First-principles data

| formula | symmetry | case | method | result | measured |
|---|---|---|---|---|---|
| ordered Mg0.5Zn0.5O | P-4m2 | - | HSE06@PBE | computed min. direct gap 3.597 eV | Mg0.5Zn0.5O (alloy, P63mc): band gap 4.5 eV (film) |
| Ge2SbScTe5 | P3m1 | under biaxial strain of +1.2% in the (0001) plane | PBE0 | computed electronic band gap 1.24 eV | - |
| Sn2Ge3Te5 | C2/m | +0.5% biaxial strain in the (001) plane | PBEsol | total energy per atom referenced to zero strain 0.405 meV/atom; average in-plane normal stress (+ tensile, − compressive) 0.519 GPa | - |
| VTl3Se4 | I-43m | under biaxial strain of -1.5% in the (001) plane | PBEsol | density ρ 7.425 g/cm³; mean distance to the closest neighbouring atom 2.584 Å; minimum first-shell distance around Se 2.273 Å; longest Se bond length in the first coordination shell 2.273 Å; εzz (z normal to the (001) plane) 0.971 % | - |
| Pd8Eu3Be | P6_3/mmc | - | PBE+U | mean atomic volume 19.1 A^3/atom | - |
| TiO2 | P4_2/nmc | at 8 gigapascals | BLYP | electron effective mass 0.74 m0 | TiO2 (anatase, I41/amd) at ambient pressure: electron mass 1 m_e (smallest effective mass, slightly oxygen-deficient) |
| NiMnCaO4 | Pmmn | - | PBE+U | mean atomic volume 11.9 A^3/atom | - |
| CoPdSi2 | P2_1/m | - | PBE | mean distance d_avg of the 6 nearest atoms from the Co site 2.341 Å | - |
| AgAlTe2 | R-3m | - | LDA | computed electronic band gap 0.00 eV | AgAlTe2 (chalcopyrite, I-42d): band gap 2.2 eV |
| ordered NiIn1.25Ga0.75 | P-43m | - | PBEsol | mean atomic volume 17.6 A^3/atom | - |
| AgIrPt2 | C2/m | - | SevenNet-l3i5 (machine-learned potential) | lowest zone-centre optic mode frequency (negative when imaginary) 59.42 cm^-1 | - |
| InGaSbAs | P3m1 | - | PBE | density ρ 5.303 g/cm³; mean distance to the closest neighbouring atom 2.639 Å; unit-cell parameter a 4.374 Å; lattice parameter c 14.41 Å; mean distance d_avg of the 4 nearest atoms from the Sb site 2.712 Å | - |